Computed values

According to r2SCAN+D3(BJ), the zirconium selenide ZrSe₅ (Cmcm) (-1.6% axial strain in the [001] direction) has a volume of 26 Å³/atom. At the PET-OMAD-S (machine-learned potential) level, the indium aluminum nitride InAl₂N₃ (P3m1) (at 4.5 GPa) shows a volume of 12 Å³/atom. At the r2SCAN meta-GGA level, Ba₂HfOS₃ (Immm) shows a volume of 24 Å³/atom. At the DFT (PBEsol) level, the Y-Ti-Ag compound YTiAg₄ (Cmmm) shows a volume of 18 Å³/atom. According to PET-MAD-S 1.6 (machine-learned potential), Ca₃OSi (Imma) (-2.4% axial strain in the [010] direction) has a volume of 20 Å³/atom. In experiments on unstrained Ca3OSi (Pnma), the volume is 20.98 Å³/atom (diffraction). According to DFT-LDA, the Nb-Mo compound NbMo₇ (Im3̄m) has a volume of 15 Å³/atom. At the SevenNet-l3i5 (machine-learned potential) level, the magnesium hafnium zirconium oxide Mg₃Hf₂ZrO₉ (Cmmm) shows a volume of 14 Å³/atom. At the TM level, the Li-Zr-Ir-Sn compound LiZrIrSn (F4̄3m) shows a volume of 17 Å³/atom. According to DFT (PBEsol), AsCdP₃Sn₂Zn (P1) has a volume of 24 Å³/atom. According to BEEF-vdW, ordered YTe₀.₅Se₀.₅ (R3m) has a volume of 27 Å³/atom. At the r2SCAN meta-GGA level, the Ta-Pd-Rh-Al compound TaPdRhAl (I4/mmm) shows a volume of 15 Å³/atom. According to DFT (PBEsol), the yttrium magnesium boride YMgB₄ (P6/mmm) (superlattice period 2 + 2) has a volume of 11 Å³/atom. According to optB86b-vdW, AsAuSb (P3m1) has a volume of 22 Å³/atom. According to DFT (PBEsol), the Sc-Ta-Nb compound ScTa₃Nb₄ (P4/mmm) has a volume of 18 Å³/atom. At the r2SCAN+SOC level, Mg2CuAl (Amm2) shows a volume of 17 Å³/atom. According to PET-OMat-S (machine-learned potential), the Fe-Ir compound FeIr₅ (Cmmm) (-1.2% axial strain in the [100] direction) has a volume of 14 Å³/atom. At the HSE06 hybrid DFT level, CuScSiTe₄ (I4̄) shows a volume of 33 Å³/atom. At the r2SCAN meta-GGA level, SnSi13 (R3m) shows a volume of 21 Å³/atom. According to PET-OMAD-S (machine-learned potential), the Ta-Mo compound TaMo₃ (P4/mmm) has a volume of 16 Å³/atom. At the r2SCAN+D4 level, the cesium silver oxide Cs₃AgO (P6₃/mmc) shows a volume of 40 Å³/atom. According to DFT (PBEsol), GeNiPtSi (Pmm2) (at 2.5 GPa) has a volume of 13 Å³/atom. At the r2SCAN meta-GGA level, LaLiSTe (R3̄m) shows a volume of 28 Å³/atom. At the DFT (PBEsol) level, AlHPRb (P6₃mc) (under biaxial strain of +3% in the (0001) plane) shows a volume of 22 Å³/atom. According to HISS, Ag4SiGeSe6 (Cm) has a volume of 25 Å³/atom. According to MACE-MPA-0 (machine-learned potential), the W-Re compound W₂Re (Cmmm) has a volume of 16 Å³/atom. According to r2SCAN meta-GGA, the Ca-Hg compound CaHg₂ (Imma) (remark: doubtful) has a volume of 25 Å³/atom. At the PET-OMat-S (machine-learned potential) level, half-Heusler FeSbTa (F4̄3m) (under biaxial strain of +1.6% in the (111) plane) shows a volume of 18 Å³/atom. At the DFT-LDA level, ordered Sr₀.₇₅Ca₀.₂₅Cl₂ (I4/mmm) shows a volume of 26 Å³/atom. At the r2SCAN meta-GGA level, cadmium diarsenide (I4₁22) (under biaxial strain of -4.5% in the (110) plane) shows a volume of 24 Å³/atom. At the DFT (PBEsol) level, ordered MgS₀.₅Te₀.₅ (R3m) shows a volume of 28 Å³/atom. At the DFT-LDA level, the yttrium scandium gallium nitride YScGaN₃ (P3m1) shows a volume of 11 Å³/atom. At the PET-MAD-S 1.6 (machine-learned potential) level, wolframite-type ScTaO4 (P2/c) shows a volume of 12 Å³/atom.